Compound; Symmetry; Case; Method; Remark; Result; experiment
(1 0 0)-oriented Eu3InO surface; #221; -; r2SCAN; on the Eu2O side of (100), N next to Eu, H to O; "ΔE‡_diss(NH3*, r²SCAN) 0.68 eV; E_a(NH3(g) dissociative adsorption, r2SCAN) 0.14 eV; E_FS(NH3 dissociation, adjacent fragments, r²SCAN) 0.06 eV; energy of the NH3 dissociation transition state with the r2SCAN functional 0.138 eV"; -
(11-21)-oriented GdMgIn surface; #189; -; r2SCAN; -; ΔE_ads of undissociated N2 at the r²SCAN level -1.57 eV; -
Ta4GaSi; #97; -; r2SCAN; -; bulk modulus B 217 GPa; -
Cu2GeTe2S; #9; -; r2SCAN; -; E_f -0.16 eV per atom; -
(1 0 0)-oriented NiTaO4 surface; #109; -; r2SCAN; -; ionisation energy 7.44 eV; -
PbTb5Te4; #87; neutral tellurium-site vacancy, under tellurium-rich conditions; r2SCAN+rVV10; -; E_form 4.15 eV; -
BaSn(PO4)2; C2/m; -; HSE06; -; cell volume per atom 14.4 Å^3/atom; volume = 14.13 Å³/atom (293 K, diffraction)
NaBa3BiO6; R-3c; -; r2SCAN; -; cell volume per atom 17.3 Å^3/atom; -
Sc3MoN4; I-43m; (100) surface; r2SCAN; -; ionisation energy 2.88 eV; -
La2Ir3Ge5; #72; -; r2SCAN; -; E_f -0.83 eV per atom; -
Sr3Ga2; #12; -; r2SCAN+rVV10; -; "modulus of rigidity (G) 14 GPa; Young's modulus 35 GPa"; -
Ho2HgO4; #12; -; r2SCAN; -; cell volume per atom 15.5 Å^3/atom; -
Na15Pb4; I-43d; (110) surface; RPBE; relaxed again to a volume 10% larger than its try's; energy of nitrogen adsorption with the revised Perdew–Burke–Ernzerhof (RPBE) functional 1.38 eV; -
MgAl2SiN4; #121; -; r2SCAN; -; "modulus of rigidity (G) 120 GPa; Young's modulus 301 GPa"; -
Cu2CdSnSe4 (copper cadmium tin selenide); #121; -; LDA; -; "modulus of rigidity (G) 23 GPa; Young's modulus 63 GPa"; -
(2 0 1)-oriented LiRh2Si2 surface; #127; -; r2SCAN; -; E_surf 1.45 J/m^2; -
HgGeS; #11; -; r2SCAN; -; "crystallographic density D_x 6.56 g/cm^3; energy relative to competing phases 79 meV atom⁻¹; atomization energy per atom 2.55 eV per atom"; -
(1 1 0)-oriented In2SbAs surface; #122; -; r2SCAN+rVV10; -; ionisation energy 4.93 eV; -
GeS3; #11; wavelength: 450; HSE06; -; "450 nm refractive index calculated with the HSE06 hybrid functional 3.24; birefringence Δn (λ = 450 nm, HSE06 bands) 0.465"; -
SrPt5Si12; #12; -; r2SCAN; -; "modulus of rigidity (G) 69 GPa; Young's modulus 177 GPa"; -
tetragonal double perovskite barium holmium tantalate; -; -; r2SCAN; -; E_f -3.50 eV per atom; -
Zn7TiTa8O28; #1; -; r2SCAN; -; "crystallographic density D_x 7.21 g/cm^3; energy relative to competing phases 51 meV atom⁻¹; atomization energy per atom 6.21 eV per atom"; -
(1 1 1)-oriented FeCo7 surface; #225; sites: 1; RPA, on RPBE's structures; -; "hydrogen adsorption energy in the random phase approximation -0.39 eV; oxygen adsorption energy in the random phase approximation -0.20 eV; RPA adsorption energy difference ΔE_H* − ΔE_O* -0.19 eV"; -
(3 1 1)-oriented MgPd2Au surface; #225; -; r2SCAN; -; workfunction 4.46 eV; -